formula & symmetry & system & functional & volume per atom [Å³/atom] & measured \\
\hline
tetragonal AuPtSr2 & P4/mmm & - & hybrid DFT (HSE06) & 26.6 & - \\
orthorhombic ZrGe2 & Fddd & - & HSEsol+SOC & 17.5 & ZrGe2 (Cmcm): volume = 17.78 Å³/atom (diffraction) \\
orthorhombic GaYBAs3 & C222_1 & - & hybrid DFT (HSE06) & 22.1 & - \\
tetragonal MgNaBN2 & I-4m2 & uniaxial [001] strain of -2.25% & SevenNet-l3i5 (machine-learned potential) & 15.1 & - \\
Tl3AsSe3 & R3m & at 0.5 GPa & DFT-PBEsol & 27.3 & Tl3AsSe3 (R3m) at ambient pressure: volume = 28.50 Å³/atom (diffraction) \\
tetragonal ordered Ba0.5Sr0.5Cl2 & P4/nmm & superlattice period 2 + 2 & DFT (r2SCAN) & 30.7 & - \\
tetragonal CdInLa2 & P4/mmm & - & DFT-PBEsol & 29.2 & - \\
rhombohedral SnAu3CuSc & R3m & - & DFT-PBEsol & 18.1 & - \\
tetragonal CaO & P4_2/mnm & - & DFT-PBEsol & 18.1 & CaO (Fm-3m): volume = 13.94 Å³/atom (298 K, diffraction) \\
rhombohedral Sn3TeSe8 & R-3m & - & BEEF-vdW & 30.4 & - \\
L12 Fe3Ge & - & - & DFT (r2SCAN) & 12.3 & Fe3Ge (P63/mmc): volume = 12.21 Å³/atom (diffraction) \\
cubic Al2AuPt & Fm-3m & - & vdW-DF-cx & 15.2 & - \\
tetragonal V2ZrN3 & P4/mmm & - & DFT-PBEsol & 9.8 & - \\
monoclinic CdBeSe2 & Cm & (010)-plane biaxial strain: -0.75% & PET-OMat-S (machine-learned potential) & 22.6 & - \\
BS & R3m & - & r2SCAN+rVV10 & 13.7 & - \\
trigonal Nb2Ta3TiC6 & P3m1 & - & vdW-DF3-opt2 & 10.9 & - \\
orthorhombic GaTi2Ge3 & Amm2 & (001)-plane biaxial strain: +2.4% & AM05 & 16.1 & - \\
monoclinic GaLiSTe & Cc & - & hybrid DFT (HSE06) & 24.6 & - \\
tetragonal Ag2MgGeSe4 & I-4 & uniaxial [100] strain of -0.8% & hybrid DFT (HSE06) & 26.0 & - \\
trigonal Ga3NPSb & P3m1 & at 4 GPa & MACE-MPA-0 (machine-learned potential) & 19.0 & - \\
tetragonal ZnAg3La4 & P4/mmm & at 8 GPa & r2SCAN+SOC & 24.3 & - \\
Ni2PdS4 & Cmmm & - & MS1 & 15.8 & - \\
orthorhombic Al4RhCu3 & Cmmm & - & DFT-PBEsol & 12.9 & - \\
rhombohedral ordered Mg0.2Hg0.8S0.8Se0.2 & R3m & (0001)-plane biaxial strain: -1.6% & PBEsol+D3(BJ) & 24.8 & - \\
monoclinic LaSrF5 & C2/c & - & DFT-PBEsol & 14.9 & - \\
beta-Si3N4 & P63/m & - & DFT-PBEsol & 10.5 & volume = 10.42 Å³/atom (diffraction) \\
orthorhombic NiPtRu2 & Cmmm & (100)-plane biaxial strain: +2.4% & LAK & 14.3 & - \\
rutile-type SiO2 & - & - & vdW-DF3-opt1 & 7.9 & volume = 7.75 Å³/atom (diffraction) \\
monoclinic NaK2H2F & Cm & (001)-plane biaxial strain: -1.2% & DFT-PBEsol & 17.9 & - \\
GaAl3P3Sb & Cm & - & GFN1-xTB (tight binding) & 22.4 & - \\
Mg2Sc2Co & I4/mmm & - & hybrid DFT (HSE06) & 20.7 & - \\
tetragonal Pd2HfSi2 & I4/mmm & - & DFT (LDA) & 15.1 & - \\